DFT results

TaAl<sub>2</sub>B<sub>6</sub> [R-3m, rhombohedral] by revPBE => electronic DOS in a window of about ±0.4 eV centered on the Fermi energy 0.150 states/eV per atom
omega-phase Zr by SevenNet-l3i5 (machine-learned potential) => average volume per atom 23 Å³ per atom; vs measured: Zr (Im-3m): volume 23.72 Å³/atom (diffraction)